DFT results

When the (11-20) surface of In2PAs (P3m1) (10.7 Å film) is calculated with GGA-PBE, the average distance from each atom to its closest neighbor is 2.581 angstrom, the film thickness (nucleus to nucleus) is 9.184 angstrom and the minimum nearest-neighbour distance is 2.517 angstrom.
When C11b molybdenum disilicide is calculated with PET-OMAD-S (machine-learned potential), the V/N is 13.3 Å^3/atom. In experiments on MoSi2 (I4/mmm), the volume is 13.42 Å³/atom (diffraction).
When a neutral O vacancy defect (site 1 of 4) in rhombohedral CdZn5O6 (R3) (supercell of 24 atoms) is calculated with GGA-PBEsol, the mean outward relaxation of the nearest neighbours around the defect is -0.144 angstrom and the maximum change in position of a host atom is 0.236 angstrom.
We ran GGA-PBEsol on a (1 1 0) slab of tetragonal Ca3CdO4 (P4/mmm) (7.1 Å thick layer) and found that its average distance from each atom to its closest neighbor is 2.330 angstrom, its film thickness (nucleus to nucleus) is 4.715 angstrom and its minimum nearest-neighbour distance is 2.312 angstrom.
When Ti3VO8 (C2/m) is calculated with r²SCAN, the largest on-site spin moment is 0.932 μB.
When Li4TaBiNb2O12 (C2) is calculated with SevenNet-0 (machine-learned potential), the V/N is 12.9 Å^3/atom.
We ran r²SCAN+rVV10 on the (110) surface of AlSb (F-43m) (13.1 Å film) (remark: doubtful: it includes the strain energy of another functional's geometry) and found that its E_surf is 0.76 J m-2.
We ran GGA-PBEsol on neutral interstitial N in cubic Mg4HfN4 (P-43m) (supercell of 36 atoms) and found that its maximum change in position of a host atom is 0.600 angstrom.
We ran GGA-PBE on cubic PtNiSi (F-43m) and found that its unit-cell edge length a is 5.552 angstrom, its D_calc is 10.94 g/cm3, its average distance from each atom to its closest neighbor is 2.404 angstrom and its minimum nearest-neighbour distance is 2.404 angstrom.
When Cu-site Fe in orthorhombic AuCuSn8 (C222) (1 out of 4) is calculated with GGA-PBE, the unit-cell edge length a is 6.500 angstrom, the lattice parameter b is 12.04 angstrom, the unit-cell edge length c is 6.463 angstrom, the average nearest-neighbor distance at the 8-coordinate dopant site is 2.705 angstrom and the relative change in volume per atom is -1.039 %.
We ran GGA-PBEsol on a (1 1 0) slab of cubic iron (Fm-3m) (4.8 Å thick layer) (remark: doubtful) and found that its average distance from each atom to its closest neighbor is 2.302 angstrom, its film thickness (nucleus to nucleus) is 3.300 angstrom and its minimum nearest-neighbour distance is 2.302 angstrom.
We ran GGA-PBEsol on a (11-20) slab of trigonal ordered In0.5Ga0.5N (P3m1) (6.7 Å thick layer) and found that its average distance from each atom to its closest neighbor is 1.941 angstrom, its film thickness (nucleus to nucleus) is 5.335 angstrom and its minimum nearest-neighbour distance is 1.849 angstrom.